DFT results

GGA-PBEsol gives Ga₅NAs₄ (space group R3m, No. 160) a min. optical phonon freq. at Γ (imag. as negative) of 43.39 cm-1. HSE predicts that Au₂AgZn (space group P4/mmm, No. 123) (pressurized to 6 GPa) has a min. optical phonon freq. at Γ (imag. as negative) of 73.36 cm-1. In experiments on unstrained CoAs2 (P21/c), the thermal conductivity is 11.7 W/(m K) (polycrystal, 300 K, total thermal conductivity). r²SCAN predicts that clinosafflorite (cobalt diarsenide) (ε_[010] = +1%, uniaxial) has a min. optical phonon freq. at Γ (imag. as negative) of 105.6 cm-1, a mean phonon thermal conductivity κph at a temperature of 300 K of 25.11 W m-1 K-1 and an isotropic average of the lattice thermal conductivity tensor at 300 K in the absence of isotopic disorder of 25.11 W m-1 K-1. LDA predicts that NbPt (space group P4/mmm, No. 123) has a min. optical phonon freq. at Γ (imag. as negative) of 145.2 cm-1.